Calculations on PbIn₂P₂ (Cmcm, no. 63) (+0.8% axial strain in the [100] direction) with PBEsol (remark: doubtful: the k-mesh, or the interpolation on it, may be too coarse) yield an electronic density of states near the Fermi level (within about 0.2 eV) of 0.307 states/eV per atom.
With PBE, we obtain for L1₁-ordered CuPt a mean atomic volume of 14.1 Å3/atom.
With MACE-MPA-0 (machine-learned potential), we obtain for SbP4TaO10 (Pc) a mean atomic volume of 15.3 Å3/atom.
With PBE+D3(BJ), we obtain for CdCl₂ (P4₂/nmc, no. 137) (remark: doubtful: the cell is unstable against strain in DFT) a C11 of 42.37 GPa, a C12 of 50.22 GPa, a C13 of 23.52 GPa, a C33 of 19.81 GPa and a C44 of -0.11 GPa.
With PET-MAD-S 1.6 (machine-learned potential), we obtain for In₂Ag₉Au (Cmmm, no. 65) (uniaxial strain ∥ [100]: +1.6%, transverse dimensions constant) an energy relative to the unstrained structure of 1.630 meV/atom and a uniaxial stress (+ tensile, − compressive) of 1.746 GPa.
With MACE-MPA-0+D3(BJ) (machine-learned potential), we obtain for Al₂Ga₆NP₇ (Pm, no. 6) a formation enthalpy of -0.42 eV/atom.
Experimentally, NbC (Fm-3m) has a = 4.47 Å (fcc, 298 K) and a density of 7.82 g/cm³ (face-centred cubic). Calculations on rocksalt NbC with PBEsol yield a unit-cell edge length a of 4.443 Å, a crystallographic density D_x of 7.946 g/cm3, a mean nearest-neighbor separation of 2.221 Å, a shortest center-to-vertex distance in the C coordination polyhedron of 2.221 Å and a longest center-to-vertex distance in the C coordination polyhedron of 2.221 Å.
With GFN1-xTB (tight binding), we obtain for HfSi₄C₅ (R3m, no. 160) a mean atomic volume of 12.3 Å3/atom.
With SevenNet-l3i5 (machine-learned potential), we obtain for Ni₅Pt₄Fe₂Mn (Pmmm, no. 47) (+1% axial strain in the [100] direction) a mean atomic volume of 13.0 Å3/atom.
With r²SCAN, we obtain for GaIn₃Se₂S₂ (P3m1, no. 156) (+3% (0001) biaxial strain) a theoretical bandgap of 0.48 eV.
With PBE, we obtain for Cu (Fm-3m) (at 10 GPa) an electronic density of states near the Fermi level (within about 0.2 eV) of 0.288 states/eV per atom and an average v_F of 11.07 10⁵ m/s.
Calculations on NiHgLiF₆ (P-31c, no. 163) with PBE+U yield a largest single-site spin moment (m_max) of 2.310 μB.
With PBE, we obtain for TaNbN₂ (P-6m2, no. 187) (-1.5% (0001) biaxial strain) a unit-cell edge length a of 2.931 Å, a c-axis lattice parameter of 16.94 Å, a crystallographic density D_x of 11.93 g/cm3, a mean nearest-neighbor separation of 2.199 Å, a shortest center-to-vertex distance in the Ta coordination polyhedron of 2.196 Å and a longest center-to-vertex distance in the Ta coordination polyhedron of 2.212 Å.
Calculations on GaAlAg₂Se₄ (Ama2, no. 40) with PBE yield a mean atomic volume of 25.9 Å3/atom.
With PET-OMat-S (machine-learned potential), we obtain for TiRuSi (Pnma) (+3% shear strain between [001] and [010]) an energy relative to the unstrained structure of 3.565 meV/atom and a τ_shear of 2.624 GPa.
As measured, GaN (wurtzite, P63mc) at ambient pressure has a density of 6.1 g/cm³ (300 K). With PBEsol, we obtain for GaN (P6₃/mmc, no. 194) (10 GPa) a unit-cell edge length a of 3.277 Å, a c-axis lattice parameter of 4.544 Å, a crystallographic density D_x of 6.579 g/cm3, a mean nearest-neighbor separation of 1.892 Å and a shortest Ga nearest-neighbor distance of 1.892 Å.
Calculations on Ti₃ZrO₈ (C222, no. 21) (+1.5% (010) biaxial strain) with PBE yield a mean atomic volume of 12.5 Å3/atom.
With LDA, we obtain for NiCo₂Ti (P4/mmm, no. 123) a theoretical bandgap of 0.00 eV.
With PBE, we obtain for rutile-type ZnF₂ (remark: doubtful) a signed birefringence (n_ε − n_ω) of 0.035.
With PBEsol, we obtain for AlInAsP (Pmm2, no. 25) a unit-cell edge length a of 4.067 Å, a cell length b of 4.092 Å, a c-axis lattice parameter of 5.766 Å, a crystallographic density D_x of 4.287 g/cm3, a mean nearest-neighbor separation of 2.451 Å and a shortest center-to-vertex distance in the As coordination polyhedron of 2.460 Å.
Calculations on a sheet of PdTe2 with r²SCAN (remark: doubtful) yield a directionally averaged hole effective mass (harmonic mean) of 1.052 mₑ.
Experimentally, unstrained Rh5B4 (P63/mmc) has a volume of 10.72 Å³/atom (diffraction). Calculations on Rh₅B₄ (P6₃/mmc, no. 194) (-1% axial strain in the [11-20] direction) with MACE-MPA-0 (machine-learned potential) yield a mean atomic volume of 10.9 Å3/atom.
With GW (G0W0@PBE), we obtain for AlBiScLaO₆ (R3, no. 146) (strained +5.4% in shear between [11-20] and [1-100]) a theoretical lowest direct band-gap energy E_dir of 3.713 eV.
With LDA, we obtain for TiHf₃O₈ (Amm2, no. 38) a theoretical bandgap of 2.75 eV.